Calculated properties

Experiment gives K2U2O7 (R-3m) a formation enthalpy of -3250.5 kJ/mol, or -3.0627 eV/atom (298.15 K, solution calorimetry). We ran r2SCAN+U on K2U2O7 in Amm2 (NM calculation) and found that its formation energy per atom is -2.95 eV/atom.
When Zn3H2Cl4 in P42/m is calculated with r²SCAN, the formation energy per atom is -0.84 eV/atom.
When CsGeSi4B in Ama2 is calculated with r²SCAN, the formation energy per atom is 0.07 eV/atom.
We ran r2SCAN+U on LiFe4AlO8 in C2/m and found that its formation energy per atom is -2.06 eV/atom.
When LiTl3Mo2O8 in P63mc is calculated with r²SCAN, the formation energy per atom is -1.84 eV/atom.
We ran r2SCAN+U on Ba3Fe2O7 in P21/m and found that its formation energy per atom is -2.32 eV/atom.
We ran GGA-PBE on PdRuF8 in Imm2 and found that its formation energy per atom is -1.46 eV/atom.
When Mo2ReSi6 in I4/mmm is calculated with r²SCAN, the formation energy per atom is -0.39 eV/atom.
In experiments on CsPbI3 (Pnma), the formation enthalpy is -538.9 kJ/mol (solution calorimetry in DMSO). We ran r2SCAN+rVV10 on CsPbI3 in P21/m and found that its formation energy per atom is -1.14 eV/atom.
When OsBe3 in Fm-3m is calculated with r²SCAN, the formation energy per atom is -0.07 eV/atom.
When Ba2EuO3 in R-3m is calculated with r2SCAN+rVV10, the formation energy per atom is -2.90 eV/atom.
We ran r²SCAN on CsK2RhF6 in R3m and found that its formation energy per atom is -2.63 eV/atom.
In the lab, SrCeO3 (Pnma) shows a formation enthalpy of -1687 kJ/mol (298.15 K, solution calorimetry in HCl + KI). When orthorhombic SrCeO3 is calculated with GGA-PBE, the formation energy per atom is -3.17 eV/atom.
We ran r2SCAN+U on Mg2Cr(PO4)2 in P-1 and found that its formation energy per atom is -2.71 eV/atom.
As measured, MnF3 (C2/c) has a formation enthalpy of -261 kcal/mol (298.15 K). When MnF3 in C2/c is calculated with r2SCAN+U, the formation energy per atom is -2.77 eV/atom.
We ran r²SCAN on NaGdO2 in I41/amd and found that its formation energy per atom is -2.95 eV/atom.
When ScTl3 in P63/mmc (NM calculation) is calculated with r²SCAN, the formation energy per atom is -0.06 eV/atom.
We ran r2SCAN+U on MnZr2Cl6 in P3m1 and found that its formation energy per atom is -1.82 eV/atom.
When Sr2TiVO6 in P4/mmm is calculated with r²SCAN, the formation energy per atom is -3.24 eV/atom.
We ran r2SCAN+U+rVV10 on CoIBr in P3m1 and found that its formation energy per atom is -0.45 eV/atom.
When Y2ScAs2 in P4/mbm is calculated with GGA-PBE, the formation energy per atom is -1.22 eV/atom.
When Lu2Rh14In3 in R-3m is calculated with r²SCAN, the formation energy per atom is -0.19 eV/atom.
We ran r2SCAN+rVV10 on Rb4BiSnI3 in R3m and found that its formation energy per atom is -1.22 eV/atom.
When Na3LaI6 in R3 is calculated with r²SCAN, the formation energy per atom is -1.58 eV/atom.
When Cu4SiAs2P6 in P-1 is calculated with r2SCANh, the formation energy per atom is -0.15 eV/atom.
We ran r2SCAN+U on MgCdFe4O8 in F-43m and found that its formation energy per atom is -1.81 eV/atom.
When SrCaRe2O6 in P21/m is calculated with r²SCAN, the formation energy per atom is -2.30 eV/atom.
As measured, CrOCl (Pmmn) has a formation enthalpy of -566.47 kJ/mol (298 K). We ran r2SCAN+U+rVV10 on CrOCl in Pmmn and found that its formation energy per atom is -1.94 eV/atom.
We ran r2SCAN+U on FeZrOF5 in Pm and found that its formation energy per atom is -3.17 eV/atom.
We ran r²SCAN on MoMnAs2 in P63/mmc and found that its formation energy per atom is -0.35 eV/atom.
We ran r²SCAN on BaLu2NiO5 in Immm and found that its formation energy per atom is -3.03 eV/atom.
We ran GGA-PBE on NaAu3Zn2 in P6/mmm and found that its formation energy per atom is -0.26 eV/atom.